Simulation summary

1. Mn2Fe3Pt4Ni3 (Amm2, orthorhombic), [001] axis strained uniaxially by -1.5%: PBE longest distance from Pt to its first shell of neighbours 2.748 Å, mean transverse strain 0.476 %
2. ordered CsI0.75Br0.25 (Im-3m, cubic), under 3 GPa pressure: PET-OMat-S+D3(BJ) (machine-learned potential) volume 39.1 Å³/atom
3. Cd3Bi2S2Cl8 (C2/m, monoclinic): r2SCAN+rVV10 mean electron mass 0.79 m_e
4. VSeTe (P3m1, trigonal): PBE+D3(BJ) net moment 0.28 μB/atom
5. ordered Ge0.5Si2.5N4 (Pm, monoclinic), (001) biaxial strain, ε = -0.75%: PBE longest distance from N to its first shell of neighbours 1.843 Å, strain normal to the (001) plane 0.539 %
6. B2 LuIr (Pm-3m): PBEsol (remark: doubtful) elastic constant C11 156.9 GPa
7. ordered Ga0.5Al0.5As0.5Sb0.5 (R3m, rhombohedral), +4.5% shear deformation between [1-100] and [11-20]: HSE06@PBE calculated band gap 0.78 eV
8. Sr2RuNbO6 (I4/m, tetragonal): SCAN density of states within about 0.2 eV of the Fermi level 0.312 states/eV per atom, spin polarisation near the Fermi level -99.90 %, largest spin moment on one atom 0.792 μB
9. PZO (Amm2, orthorhombic), +2% equibiaxial strain in (001), other strain components zero: LDA hole mass (harmonic mean over directions) 0.585 m_e, energy relative to the unstrained cell 12.51 meV/atom, mean in-plane stress, positive in tension 6.817 GPa
10. NiAl5 (C2/m, monoclinic), [100] axis strained uniaxially by -1.5%: EAM (force field) energy relative to the unstrained cell 1.283 meV/atom, uniaxial stress, positive in tension -1.848 GPa
11. ZrTi2VC4 (Pmmm, orthorhombic): PET-MAD-S 1.6 (machine-learned potential) lowest optical phonon at the zone centre (negative if imaginary) 141.5 cm⁻¹
12. La2CrFeO6 (P21/c, monoclinic): PBE+U net moment 0.80 μB/atom
13. HfNbN2 (P-6m2, hexagonal): PBE density of states within about 0.2 eV of the Fermi level 0.414 states/eV per atom, mean Fermi velocity 3.569 10⁵ m/s, shear modulus (Hill average) 170.1 GPa, Young's modulus (Hill average) 422.0 GPa, elastic constant C11 504.6 GPa, elastic constant C12 167.2 GPa
14. SrAl4 (I4/mmm, tetragonal), [001] axis strained uniaxially by -3%: revPBE+D3(BJ) volume 20.8 Å³/atom
15. B2 MgLa (Pm-3m): AM05 (remark: without LO-TO splitting) top optical phonon 204 cm-1
16. double perovskite barium nickel tungstate: LDA largest spin moment on one atom 1.576 μB; vs measured: ordered moment 2.3 μB (perovskite, for Ni, neutron diffraction)
17. MgW (Cmmm, orthorhombic), (001) biaxial strain, ε = -0.75%: PBE volume 17.0 Å³/atom; vs measured: unstrained MgW (P2/c): volume 32.58 Å³/atom (diffraction)
18. NaNdS2 (R-3m, rhombohedral), +1% equibiaxial strain in (0001), other strain components zero: PET-OMat-S+D3(BJ) (machine-learned potential) (remark: without LO-TO splitting) top optical phonon 257 cm-1
19. Ga2AlSbAs2 (Imm2): BLYP+D3 (remark: doubtful: the gap is so narrow that the bands may be inverted) hole mass (harmonic mean over directions) 0.050 m_e
20. ordered In0.25Ga0.75Se (P3m1, trigonal): PBE+D3(BJ) volume 25.7 Å³/atom
21. iron arsenide (Fm-3m, cubic): MS2 (remark: not the ground state; doubtful: it includes the strain energy of another functional's geometry) energy of formation 0.27 eV/atom; vs measured: FeAs (westerveldite, Pnma): formation enthalpy -43.51 kJ/mol (298.15 K)
22. polydymite (trinickel tetrasulfide), [111] axis strained uniaxially by +3%: r2SCAN density of states within about 0.4 eV of the Fermi level 0.587 states/eV per atom, energy relative to the unstrained cell 5.637 meV/atom, uniaxial stress, positive in tension 4.123 GPa
23. ordered Al0.25In0.25Ga0.5Sb (P-4m2, tetragonal), (100) biaxial strain, ε = -1%: PET-MAD-S 1.6 (machine-learned potential) energy relative to the unstrained cell 1.915 meV/atom, mean in-plane stress, positive in tension -1.003 GPa
24. ordered Zr0.75Hf0.25O2 (P-4m2, tetragonal), (001) biaxial strain, ε = +2.25%: PBE energy relative to the unstrained cell 18.95 meV/atom, mean in-plane stress, positive in tension 11.44 GPa
25. silica (P6222, hexagonal), [0001] axis strained uniaxially by +0.5%: non-SCC DFTB (tight binding) (remark: without LO-TO splitting) top optical phonon 1211 cm-1; vs measured: unstrained SiO2 (P42/mnm): highest zone-centre phonon 966.2 cm⁻¹ (Raman)
26. Ti4Nb4C5 (Cm, monoclinic), (001) biaxial strain, ε = +2.4%: PBEsol volume 12.9 Å³/atom
27. Al3BAs4 (P-43m, cubic): PBEsol+D3 volume 20.4 Å³/atom
28. Mo6AgS8 Chevrel phase, [1-100] axis strained uniaxially by +0.75%: GFN1-xTB (tight binding) (remark: doubtful: the cells may differ in a second way, such as a distortion that only some of them made, so their differences needn't come from the stated change) volume 19.1 Å³/atom
29. SnAs2S2Te2 (I-4m2, tetragonal): PBEsol calculated band gap 0.00 eV
30. barium iron niobate (Amm2, orthorhombic), (001) biaxial strain, ε = -0.8%: PBE net moment 0.42 μB/atom
31. Si2CGe (R3m), -3% uniaxial strain along [0001]: LDA density of states at the Fermi level 0.175 states/eV per atom, mean Fermi velocity 6.725 10⁵ m/s, energy relative to the unstrained cell 7.612 meV/atom, uniaxial stress, positive in tension -5.901 GPa
32. ordered GaAs0.6Sb0.4 (R3m, rhombohedral), under 4 GPa pressure: PET-OMAD-S (machine-learned potential) volume 23.5 Å³/atom